Computed values

[revTPSS] NaMgF₃ (sodium magnesium fluoride) (space group Pnma, orthorhombic): bulk elastic modulus = 70 GPa [observed: bulk modulus = 75.6 GPa (single crystal, Brillouin scattering)]